First-principles data

crystal; symmetry; case; theory; remark; result; measured
La2CoSnO6; Fm-3m; 10 GPa; DFT (PBEsol); -; magnetic moment per atom 0.00 μB per atom; -
Ba2AlTaO6; Fm-3m; -; SCAN; doubtful: it includes the strain energy of another functional's geometry; E_form -3.32 eV/atom; -
C15 LaRh2; Fd-3m; -; DFT (PBEsol); -; mean atomic volume 18.1 A^3/atom; volume 18.63 Å³/atom (diffraction)
Pb4Sn2Se4TeS; Amm2; -; DFT-LDA; doubtful: it includes the strain energy of another functional's geometry; E_form -0.44 eV/atom; -
HfSe2; P63mc; -; PBE+D3(BJ); -; theoretical minimum vertical band gap 1.386 eV; HfSe2 (1T, P-3m1): smallest direct gap 2.02 eV (reflectivity)
HgPbSe2; P3m1; -; PBE0; -; theoretical minimum vertical band gap 2.010 eV; -
LuSi2NbO8; I-4m2; -; DFT (PBE); doubtful; electron band mass 2.26 m₀; -
Ru2CoNiSi8; R3m; -; SevenNet-l3i5 (machine-learned potential); -; bulk modulus B_0 161 GPa; -
Ba2SrTi3O9; Cmm2; biaxially strained by -1.2% in the (010) plane; rigid-ion Morse (force field); doubtful; "E_strain 4.029 meV atom⁻¹; mean in-plane stress (negative in compression) -4.359 GPa"; -
Te-I; -; -; MACE-MPA-0+D3(BJ) (machine-learned potential); doubtful: it relaxed to a cell whose proportions differ from the given one's by over 8%; mean atomic volume 30.9 A^3/atom; volume 33.99 Å³/atom (diffraction)
NiClI; R3m; at 2 GPa; PBE+D3(BJ); -; mean atomic volume 22.3 A^3/atom; -
InGaAl2P4; P3m1; +1.5% biaxial strain in the (0001) plane; GFN1-xTB (tight binding); -; minimum optical phonon frequency ω_min at the Γ point (imaginary modes negative) 49.20 cm-1; -
Sr2TiSnO6; I4/m; +1.5% [001] uniaxial strain, lateral dimensions fixed; DFT-LDA; doubtful; harmonic average of the effective mass of holes over crystal directions 1.838 m₀; -
β-tridymite SiO2; P63/mmc; +1.6% uniaxial strain along [0001]; DFT (PBEsol); -; minimum optical phonon frequency ω_min at the Γ point (imaginary modes negative) -88.79 cm-1; -
α-Si3N4; P31c; biaxially strained by +0.8% in the (0001) plane; PBE0@PBE; -; theoretical bandgap 6.71 eV; unstrained Si3N4 (P31c): optical gap 5.6 eV (powder, diffuse reflectance edge)
KSn2Cl5; I4/mcm; -; DFT (PBE); -; harmonic average of the effective mass of holes over crystal directions 1.691 m₀; -
FeCoPtNi; Pmmm; -; DFT (PBEsol); -; mean atomic volume 11.9 A^3/atom; -
Ga3TeSe2; Cm; biaxially strained by -2.4% in the (001) plane; PBE+D3(BJ); doubtful; electron band mass 0.26 m₀; -
TiNbCN; P4/mmm; -; DFT (PBE); -; mean atomic volume 10.5 A^3/atom; -
YAlO3; R32; 4 GPa; HSE06 hybrid DFT; -; theoretical bandgap 5.99 eV; -
Pb4SnS5; Immm; -; PET-OMAD-S (machine-learned potential); -; E_form -0.53 eV/atom; -
LiAlTi2O6; Pmm2; 6 GPa; DFT-LDA; doubtful; harmonic average of the effective mass of holes over crystal directions 1.506 m₀; -
ScTaCl8; P2; +4.5% [010]/[100] shear strain; PBE+D3(BJ); -; "E_strain 1.713 meV atom⁻¹; shear stress τ 0.463 GPa"; -
LiAsBr4; C2/m; -; PBEsol+D3; -; bulk modulus B_0 25 GPa; -
WS2; -; atomically thin sheet, +2% in-plane biaxial strain; HSE06 hybrid DFT; -; electron affinity (EA) 4.19 eV; -
Ge2Sc2Te5; P-3m1; -; PET-OMat-S (machine-learned potential); doubtful: it includes the strain energy of another functional's geometry; E_form -0.66 eV/atom; -
Cs2TlBiF6; Fm-3m; -; DFT (PBE); -; theoretical minimum vertical band gap 2.496 eV; -
Ta3VO10; Pm; -1.6% biaxial strain in the (001) plane; DFT (PBEsol); doubtful; E_strain 8.585 meV atom⁻¹; -
FePt4Ni3; P4mm; -; DFT-LDA; doubtful: it includes the strain energy of another functional's geometry; E_form -0.07 eV/atom; -
MnCoAgSn; F-43m; +1.6% uniaxial strain along [111], other dimensions held; WC; -; "near-Fermi-level density of states (DOS, window half-width ≈ 0.2 eV) 0.808 states/eV per atom; ⟨v_F⟩ 3.705 10⁵ m/s; spin polarization around the Fermi energy -38.89 %; maximum local spin moment 3.435 Bohr magnetons"; -
ZnGeN2; R3m; on the lattice of ZnSiN2; DFT (PBE); without LO-TO splitting; maximum zone-center phonon frequency (no LO-TO splitting) 829 cm-1; unstrained ZnGeN2 (Pna21): highest zone-centre phonon 785.9 cm⁻¹ (single crystal, polarized micro-Raman)
Ag2BiPS4; C2/m; -; PET-OMat-S+D3(BJ) (machine-learned potential); -; "isotropic shear modulus μ (Hill approximation) 22.48 GPa; Young's modulus E in the Hill approximation 61.21 GPa; ν (Hill average) 0.361; v_L (polycrystal) 4.047 km s⁻¹; polycrystalline transverse sound velocity 1.887 km s⁻¹; Debye temperature from elastic wave velocities 236.3 K"; -